formula & space group & system & functional & remark & result & measured \\
\hline
Ge3HfO8 & Immm & - & HSE06@PBE & - & calculated E$_g$ 3.38 eV & - \\
Li$_3$Pb & Fm$\bar{3}$m & on the lattice of Li3Ge & MACE-MPA-0 (machine-learned potential) & without LO-TO splitting & maximum zone-center phonon frequency (no LO-TO splitting) 423 cm-1 & - \\
ordered GaTe$_{0.5}$Se$_{0.5}$ & R3m & - & HSE06@PBE & - & calculated E$_g$ 0.74 eV & GaTe0.5Se0.5 (alloy, monoclinic, C2/m): band gap 1.8 eV (nanostructure, photoluminescence) \\
Pt$_2$P & Fm$\bar{3}$m & - & DFT-LDA & - & N(E) within ~0.2 eV of E$_F$ 0.917 states/eV per atom; ⟨v$_F$⟩ 3.963 10⁵ m/s & - \\
zinc-blende Si$_{0.5}$Ge$_{0.5}$ & F$\bar{4}$3m & - & WC & - & relative energy E$_{rel}$ (reference: R$\bar{3}$m structure) 3.29 meV atom⁻¹ & - \\
SnSi7C8 & P3m1 & -0.8% biaxial strain in the (0001) plane & GFN1-xTB (tight binding) & - & volume per atom 11.4 Å³ per atom & - \\
cubic SrTiO$_3$ & - & - & DFT-LDA & - & bulk modulus K 200 GPa & bulk modulus 168.6 GPa (pulse-echo ultrasonics at ambient conditions) \\
Si6GeC5 & P31m & +3% uniaxial strain along [11-20], other dimensions held & r²SCAN & - & nearest-neighbor distance averaged over all atoms 1.950 angstrom; minimum first-shell distance around Si 1.887 angstrom; d$_{max}$ from Si to its first coordination shell 2.031 angstrom & - \\
NaAgCl$_2$ & P$\bar{3}$m1 & - & PET-MAD-S 1.6 (machine-learned potential) & - & volume per atom 21.8 Å³ per atom & - \\
CuO & P6$_3$/mmc & +1% biaxial strain in the (0001) plane & PBE+D3(BJ) & - & volume per atom 12.7 Å³ per atom & unstrained CuO (C2/c): volume 9.85 Å³/atom (diffraction) \\
ordered Zr$_{0.5}$Ti$_{0.5}$Si$_2$ & Amm2 & -3.6% biaxial strain in the (100) plane & GGA-PBEsol & - & volume per atom 14.4 Å³ per atom & - \\
VFe$_2$Al & Fm$\bar{3}$m & -1% biaxial strain in the (110) plane & SevenNet-l3i5 (machine-learned potential) & - & ΔE vs. the undeformed cell 1.926 meV atom⁻¹; ⟨σ$_∥$⟩ (tension positive) -2.702 GPa & - \\
ordered Ga$_{0.5}$Al$_{0.5}$P$_{0.5}$Sb$_{0.5}$ & Pmm2 & - & GGA-PBE & doubtful: the gap is so narrow that the bands may be inverted & directionally averaged hole effective mass (harmonic mean) 0.124 m0 & - \\
NiFe & Pm-3m & - & LAK & - & N(E) within ~0.2 eV of E$_F$ 1.439 states/eV per atom; ⟨v$_F$⟩ 2.870 10⁵ m/s; spin polarisation of the electronic states near the Fermi level -80.56 %; maximum atom-resolved spin moment 3.246 μ_B & Fe0.5Ni0.5 (alloy, Fm-3m): ordered moment 2.6 μB (for Fe, neutron diffraction and magnetometry) \\
Na$_3$As & P6$_3$/mmc & on the lattice of Na3Sb & GGA-PBEsol & without LO-TO splitting & maximum zone-center phonon frequency (no LO-TO splitting) 169 cm-1 & - \\
WS$_3$ & P4/nmm & - & optB88-vdW & doubtful: it includes the strain energy of another functional's geometry & E$_f$ -0.21 eV per atom & - \\